{"formula": "rhombohedral CdZn5S6", "sg": "R3m", "xc": "Stillinger-Weber (force field)", "volume per atom [Å³ per atom]": 20.6}
{"formula": "orthorhombic TaAlB4", "sg": "Pmmm", "xc": "PBEsol", "volume per atom [Å³ per atom]": 8.7}
{"formula": "monoclinic Mg5ZnO6", "sg": "C2/m", "case": "-2.4% [100] uniaxial strain", "xc": "rigid-ion Morse (force field)", "volume per atom [Å³ per atom]": 9.3}
{"formula": "ThCr2Si2-type LaCo2P2", "xc": "SevenNet-l3i5 (machine-learned potential)", "volume per atom [Å³ per atom]": 16.0}
{"formula": "orthorhombic MnFeNi2", "sg": "Pmmm", "case": "biaxial ε_∥ = -1%, (100) plane", "xc": "PBE", "volume per atom [Å³ per atom]": 11.7}
{"formula": "Ca2SrP2O8", "sg": "R-3m", "xc": "r²SCAN", "volume per atom [Å³ per atom]": 11.8}
{"formula": "NaCl-type LaN", "xc": "PBE+D3", "volume per atom [Å³ per atom]": 18.5, "expt.": "volume 18.30 Å³/atom (diffraction)"}
{"formula": "monoclinic ordered Hf0.5Zr0.5O2", "sg": "P21/m", "case": "+1% [100] uniaxial strain", "xc": "PET-OMat-S (machine-learned potential)", "volume per atom [Å³ per atom]": 11.5}
{"formula": "orthorhombic ZrMoCu6", "sg": "Pmm2", "xc": "PBE", "volume per atom [Å³ per atom]": 13.8}
{"formula": "rhombohedral Y2PbTiO6", "sg": "R32", "xc": "PW91", "volume per atom [Å³ per atom]": 15.2}
{"formula": "monoclinic Pb2ZrGeN4", "sg": "Cm", "case": "pressurized to 20 GPa", "xc": "MACE-MPA-0 (machine-learned potential)", "volume per atom [Å³ per atom]": 14.0}
{"formula": "orthorhombic Ba2ZrTiO6", "sg": "Amm2", "case": "-0.5% [100] uniaxial strain", "xc": "rigid-ion Morse (force field)", "remark": "doubtful", "volume per atom [Å³ per atom]": 13.8}
{"formula": "tetragonal HfAu2", "sg": "I4/mmm", "xc": "r²SCAN", "volume per atom [Å³ per atom]": 18.3}
{"formula": "rhombohedral NiRu", "sg": "R-3m", "xc": "CHGNet 0.3.0 (machine-learned potential)", "volume per atom [Å³ per atom]": 12.6}
{"formula": "cubic BaCaZr2O6", "sg": "Fm-3m", "xc": "MACE-MPA-0+D3(BJ) (machine-learned potential)", "volume per atom [Å³ per atom]": 14.7}
{"formula": "rhombohedral ordered Sn0.25Si0.75", "sg": "R3m", "xc": "GFN1-xTB (tight binding)", "volume per atom [Å³ per atom]": 24.1}
{"formula": "In2AlN3", "sg": "P3m1", "xc": "PET-OMAD-S (machine-learned potential)", "volume per atom [Å³ per atom]": 13.8}
{"formula": "monoclinic SnPbSi4Ge6", "sg": "Pm", "xc": "r²SCAN", "volume per atom [Å³ per atom]": 23.9}
{"formula": "monoclinic CsKGe2Br6", "sg": "Pm", "case": "-2% [100] uniaxial strain", "xc": "r2SCAN+D3(BJ)", "volume per atom [Å³ per atom]": 34.7}
{"formula": "orthorhombic TiWAl4", "sg": "F222", "xc": "EAM (force field)", "volume per atom [Å³ per atom]": 17.1}
{"formula": "rhombohedral ordered RuGe0.25Si0.75", "sg": "R3", "xc": "optB88-vdW", "volume per atom [Å³ per atom]": 13.8}
{"formula": "orthorhombic MgSiN2", "sg": "Pna21", "xc": "MACE-MPA-0 (machine-learned potential)", "volume per atom [Å³ per atom]": 10.9}
{"formula": "rhombohedral GaInAsSb", "sg": "R3m", "xc": "LDA", "volume per atom [Å³ per atom]": 27.6}
{"formula": "V2SeS", "sg": "P-6m2", "xc": "PBE", "remark": "not the ground state", "volume per atom [Å³ per atom]": 16.1}
{"formula": "rhombohedral MgCdSnGeO6", "sg": "R3", "xc": "PET-OMat-S (machine-learned potential)", "volume per atom [Å³ per atom]": 11.4}
{"formula": "tetragonal AlTaO4", "sg": "P-4m2", "xc": "PBEsol", "volume per atom [Å³ per atom]": 9.8, "expt.": "AlTaO4 (C2/m): volume 11.73 Å³/atom (diffraction)"}
{"formula": "cubic Fe4Co3Ni", "sg": "Im-3m", "case": "+2% [111] uniaxial strain", "xc": "PET-OMat-S (machine-learned potential)", "volume per atom [Å³ per atom]": 11.6}
{"formula": "rhombohedral ordered AlP0.5As0.5", "sg": "R3m", "case": "biaxial ε_∥ = -2.4%, (11-20) plane", "xc": "r²SCAN", "volume per atom [Å³ per atom]": 21.0}
{"formula": "tetragonal RbZnScN2", "sg": "P-4m2", "xc": "r²SCAN", "volume per atom [Å³ per atom]": 18.9}
{"formula": "orthorhombic ZrTi2Si2Ge", "sg": "Cmmm", "case": "+0.75% [100] uniaxial strain", "xc": "PET-OMat-S (machine-learned potential)", "volume per atom [Å³ per atom]": 16.4}
{"formula": "Co3Ni2Si10", "sg": "R-3m", "case": "-0.8% biaxial strain in the (11-20) plane", "xc": "MACE-MPA-0 (machine-learned potential)", "volume per atom [Å³ per atom]": 13.0}
{"formula": "Sc5Al2N7", "sg": "R-3m", "case": "+2% uniaxial strain along [0001]", "xc": "PBE", "volume per atom [Å³ per atom]": 10.8}